Computed values

crystal; space group; case; method; remark; result; measured
Mg2Ge2As3P; C2; -; SevenNet-0 (machine-learned potential); -; bulk modulus K 52 GPa; -
GeS4Sn; P-3m1, no. 164; -; HSE06; -; "calculated maximum gap around the Fermi energy 1.400 eV; calculated occupied-unoccupied gap 1.400 eV"; -
Li2NO6P; R32, no. 155; substitutional Mn impurity at the Li site, 1 out of 8; PBE; -; "lattice parameter a 4.936 Å; cell parameter along the c axis 15.66 Å; ⟨d⟩ from the doped site to its 6 NNs 2.201 Å; lattice volume change on a per-atom basis 0.004 %"; -
Ba3K2Sr3; R3m, no. 160; (11-20) slab, slab thickness = 7.1 Å; PBE; -; density of states N(E) averaged over approximately EF ± 0.2 eV 1.531 states/eV per atom; -
InGaPAs; P3m1; (11-20) surface, 6.2 Å film; HSE06@PBE; -; CBM depth below vacuum 4.12 eV; -
Na5O6Re; C2/m, no. 12; neutral Na monovacancy (site 3 of 3), periodic cell with 36 atoms; rSCAN; -; "total magnetic moment per cell 1 Bohr magnetons; highest spin magnetic moment among all atomic sites 0.192 Bohr magnetons"; -
CoFe2Mn2; C2/m, no. 12; -; RPBE; -; calculated energy band gap 0.00 eV; -
w-boron nitride; -; (11-20) slab, slab thickness = 11.5 Å; LDA; -; calculated Eg^dir 4.168 eV; BN (hexagonal (h-BN), P63/mmc): smallest direct gap 6.45 eV (film, doped, 300 K, photocurrent excitation spectroscopy)
CSi3; P-4m2, no. 115; neutral C self-interstitial, periodic cell with 32 atoms; GFN1-xTB (tight binding); -; density of states N(E) averaged over approximately EF ± 0.4 eV 0.148 states/eV per atom; -
CdCl2-type cadmium(II) bromide; R-3m, no. 166; 2D form, 1L; PBE+D3; -; ionization potential 7.22 eV; -
wurtzite zinc(II) selenide; -; substitutional Sb impurity at the Se site, doped at 1 in 18, biaxially strained by +2% in the (0001) plane; PBEsol; doubtful: it includes the strain energy of another functional's geometry; substitutional energy 2.37 eV; -
AsPPd2Sr; I4mm, no. 107; neutral As-on-P antisite defect, periodic cell with 25 atoms; r2SCAN; -; "mean radial displacement of the defect's first coordination shell (positive outward) 0.167 Å; maximum host-atom displacement 0.199 Å"; -